Formula & Space group & System & measured & Functional & Volume [Å³/atom] \\
\hline
orthorhombic NaV$_{2}$O$_{5}$ & Pmmn & - & volume = 12.25 Å³/atom (295 K, diffraction) & PET-OMat-S (machine-learned potential) & 13 \\
trigonal LaYO$_{3}$ & P3m1 & - & - & GGA-PBE & 15 \\
Mg2ZnO3 & P-3m1 & -1% uniaxial strain along [0001] & - & PET-OMat-S (machine-learned potential) & 10 \\
TiAl & P-6m2 & +3% biaxial strain in the (0001) plane & - & PET-OMat-S (machine-learned potential) & 17 \\
monoclinic Ge$_{8}$S$_{3}$Se$_{2}$Te$_{3}$ & C2/m & at 3 GPa & - & r2SCAN meta-GGA & 22 \\
cubic YScO$_{3}$ & Pm$\bar{3}$m & - & - & r2SCAN meta-GGA & 13 \\
WMo2ReS8 & No. 25 & +1% axial strain in the [100] direction & - & PBE+D3(BJ) & 17 \\
tetragonal WNi & P4/mmm & -1.6% biaxial strain parallel to (001) & - & DFT-LDA & 12 \\
cubic Rb$_{2}$SnBr$_{6}$ & - & - & - & GGA-PBEsol & 33 \\
orthorhombic NbHfSiGe & Pmmm & - & - & GGA-PBE & 17 \\
trigonal CoPd$_{3}$Cu$_{2}$Sn$_{6}$ & P$\bar{3}$m1 & - & - & SevenNet-l3i5 (machine-learned potential) & 20 \\
Ba2TiSnO6 & P4/mmm & -1% biaxial strain in the (110) plane & - & PET-OMat-S (machine-learned potential) & 14 \\
wurtzite SnC & P6$_{3}$mc & - & - & GGA-PBEsol & 16 \\
orthorhombic ZrTiO$_{4}$ & Pmmm & uniaxially strained by +1% along [001] & - & GGA-PBE & 12 \\
rhombohedral In$_{4}$NAs$_{3}$ & R3m & +2.4% biaxial strain parallel to (10$\bar{1}$0) & - & GFN1-xTB (tight binding) & 25 \\
CsVI3 & P63/mmc & spins alternating (0001) planes & CsVI3 (P63/mmc): volume = 38.72 Å³/atom (diffraction) & r2SCAN meta-GGA & 40 \\
SiO2 & Ima2 & +2.25% biaxial strain in the (100) plane & unstrained SiO2 (P3121): volume = 12.56 Å³/atom (diffraction) & MACE-MPA-0 (machine-learned potential) & 19 \\
cubic BaSrZr$_{2}$O$_{6}$ & Fm$\bar{3}$m & - & - & GGA-PBEsol & 14 \\
TiN & - & uniaxially strained by +0.5% along [001] & unstrained TiN (Fm-3m): volume = 9.49 Å³/atom (diffraction) & MEAM (force field) & 10 \\
NiCu2Al & P2/m & - & - & PET-OMat-S (machine-learned potential) & 12 \\
rhombohedral LiSbNF & R3m & - & - & PBE+D3(BJ) & 14 \\
cubic BaTiO3 & Pm-3m & +1% uniaxial strain along [001] & unstrained BaTiO3 (Pm-3m): volume = 12.89 Å³/atom (diffraction) & GGA-PBE & 13 \\
GeSi2N4 & P21/m & - & - & PET-OMat-S+D3(BJ) (machine-learned potential) & 11 \\
monoclinic Mg$_{3}$Cd$_{3}$S$_{4}$Se$_{2}$ & Cm & - & - & GGA-PBEsol & 20 \\